* monoclinic ordered Si$_{0.5}$Ge$_{0.25}$Sn$_{0.25}$ (space group P2/m, No. 10): PBEsol mean atomic volume 24.0 Å³ per atom
* monoclinic Si$_7$C (space group Cm, No. 8), point defect P$_{\mathrm{C}}$ (site 2 of 2), 1 in 4: r2SCAN electronic DOS in a window of about ±0.4 eV centered on the Fermi energy 0.096 states/eV per atom
* trigonal Al$_3$B$_3$P$_4$As$_2$ (space group P3m1, No. 156), point defect Va$_{\mathrm{As}}$ (q = 0) (4-fold site), 48-atom cell, from the pure elements: PBEsol formation enthalpy 1.32 eV
* BaAuBiSe3 (space group P21/m), (010) surface, 6.4 Å film: PBEsol nearest-neighbor distance averaged over all atoms 2.709 angstrom, film thickness (nucleus to nucleus) 4.945 angstrom, smallest interatomic separation 2.485 angstrom
* Nb3Si2 (space group P4/mbm), Ir substituting for Nb (6-fold site), 16.7% Ir: rSCAN (remark: doubtful: the average over energy may be far from the value at the Fermi level itself, and can even change the other way) electronic DOS in a window of about ±0.4 eV centered on the Fermi energy 0.584 states/eV per atom
* ScCuOS (space group P4/nmm), (101) surface, 16.5 Å film: HISS (remark: doubtful: the cells may differ in a second way, such as a distortion that only some of them made, so their differences needn't come from the stated change) computed energy gap 2.65 eV
* Sc4TiN4 (space group I4/m), (100) surface, 10.4 Å film: r2SCAN surface energy σ 1.96 J m⁻²
* tetragonal CaCu$_2$GeS$_4$ (space group I$\bar{4}$2m, No. 121), (100)-oriented surface, 8.7 Å film: r2SCAN ionization energy 5.08 eV
* tetragonal Pt (space group I4/mmm, No. 139), (110)-oriented surface, 16.6 Å film: HSE06 (remark: doubtful: it includes the strain energy of another functional's geometry) surface energy σ 1.47 J m⁻² [expt.: Pt (phase not stated): mean surface energy 2.28 J/m² (at melting point)]
* monoclinic CsMgTlTe$_2$ (cesium magnesium thallium telluride) (space group C2/m, No. 12): PBEsol Debye temperature from elastic constants 113.1 K, directional harmonic mean hole mass ⟨1/m$_h$*⟩⁻¹ 3.699 m_e
* CeAl (space group Cmcm): r2SCAN electronic DOS in a window of about ±0.2 eV centered on the Fermi energy 1.438 states/eV per atom, spin polarisation near the Fermi level 66.07 %, maximum spin magnetic moment on a single atom 0.847 Bohr magnetons [expt.: ordered moment 1.72 μB (for Ce, by neutron scattering, on a polycrystal)]
* intermetallic IrCo, (010) surface slab, about 8 Å thick ({0001} on the underlying hexagonal axes), with Ru for the outermost Co: r2SCAN (remark: doubtful) workfunction 5.32 eV
* Ti3VC3 (space group Cmcm): PBEsol incompressibility 221 GPa
* rhombohedral intermetallic Nb$_3$Mo$_3$PtAl (space group R3, No. 146): HSE06 electronic DOS in a window of about ±0.4 eV centered on the Fermi energy 0.844 states/eV per atom
* monoclinic ordered Hf$_{0.5}$Zr$_{1.5}$S$_3$ (space group C2/m, No. 12), point defect Se$_{\mathrm{S}}$ (site 2 of 2), 1 in 18: r²SCAN+SOC (remark: doubtful: it includes the strain energy of another functional's geometry) substitution energy E$_{sub}$ 0.44 eV
* intermetallic TiVCoAl, (110) surface slab, about 8 Å thick, with Mg for the outermost Al: r2SCAN (remark: doubtful) electronic DOS in a window of about ±0.2 eV centered on the Fermi energy 0.442 states/eV per atom, spin polarisation near the Fermi level 67.75 %, maximum spin magnetic moment on a single atom 1.923 Bohr magnetons
* Hf$_2$VS$_4$Te$_2$, point defect N$_{\mathrm{S}}$ (next to 1 Hf and 2 V) in a sheet, 1 in 12: r2SCAN unit cell dimension a 3.541 angstrom, b-axis lattice constant 19.25 angstrom, thickness between the outermost atoms 3.722 angstrom, average distance from the dopant site to its 3 nearest neighbors 1.940 angstrom, ΔA$_{atom}$/A$_{atom}$ -1.305 %
* MoAs2 (space group C2/m), (110) surface, 12.1 Å film: PET-OMat-S (machine-learned potential) surface energy σ 1.03 J m⁻²
* δ′-Ti$_2$N, (101)-oriented surface, 3.7 Å film: HISS computed energy gap 0.00 eV
* rhombohedral intermetallic CoPdNi$_5$ (space group R3m, No. 160), (11$\bar{2}$0)-oriented surface, 6.3 Å film: PBEsol magnetic moment 0.81 μB/atom
* NiAlP, (110) film, about 12 Å thick (on the ordered crystal's own axes): PBEsol unit cell dimension a 3.838 angstrom, b-axis lattice constant 5.428 angstrom, nearest-neighbor distance averaged over all atoms 2.310 angstrom, thickness between the outermost atoms 9.766 angstrom
* tetragonal intermetallic LaScGa$_6$ (space group P4/mmm, No. 123), point defect Hg$_{\mathrm{Ga}}$ (next to 8 Ga and 4 La), 1 in 24: HSE06 substitution energy E$_{sub}$ 0.28 eV
* monoclinic Na$_3$SbCo$_2$O$_6$ (space group C2/m, No. 12), (010)-oriented surface, 9.1 Å film: r²SCAN+rVV10 ionization energy 3.83 eV
* LaSeO3F (space group P21/m), (001) surface, 20.1 Å film: r²SCAN+D3(BJ)-ATM surface energy σ 0.67 J m⁻²
* tetragonal intermetallic Co$_3$Cu (space group P4/mmm, No. 123): PET-OMat-S (machine-learned potential) Hill-averaged shear modulus G$_H$ 80.14 GPa, modulus of elasticity (Hill average) 207.8 GPa, C11 308.6 GPa, C12 72.80 GPa, C13 138.9 GPa, C33 218.6 GPa
* Sc5Ga2Si (space group Fmmm), neutral Sc vacancy (11-fold site), 32-atom cell: r2SCAN mean outward relaxation of the nearest neighbours around the defect -0.055 angstrom, max. displacement of host atoms 0.371 angstrom
* orthorhombic Fe$_3$B$_4$ (iron boride) (space group Immm, No. 71): r2SCAN magnetic moment 0.67 μB/atom
* monoclinic Ga$_2$S$_2$Te (space group Cc, No. 9), (010)-oriented surface, 10.4 Å film: r2SCAN surface energy σ 0.59 J m⁻²
* monoclinic Hg$_4$BiS$_2$Cl$_5$ (space group P2$_1$, No. 4), point defect Pb$_{\mathrm{Hg}}$ (site 2 of 4), 1 in 8: PET-OMat-S (machine-learned potential) substitution energy E$_{sub}$ -0.82 eV
* cubic Ba$_2$TiNbO$_6$ (barium titanium niobium oxide) (space group Fm$\bar{3}$m, No. 225), point defect H$_{\mathrm{i}}$ (q = 0), 30-atom cell, from the pure elements: MS-B86bl (remark: doubtful: it includes the strain energy of another functional's geometry) formation enthalpy 2.22 eV
* monoclinic LaYTaNbO$_8$ (space group C2, No. 5): PBEsol directional harmonic mean hole mass ⟨1/m$_h$*⟩⁻¹ 1.853 m_e, mixing enthalpy with respect to C2 La$_2$TaNbO$_8$ and C2 Y$_2$TaNbO$_8$ 11.71 meV/atom
* Mg3CdSe4 (space group P-43m), neutral Cd-on-Mg antisite, 32-atom cell, from the pure elements: LDA (remark: doubtful: it includes the strain energy of another functional's geometry) formation enthalpy 1.55 eV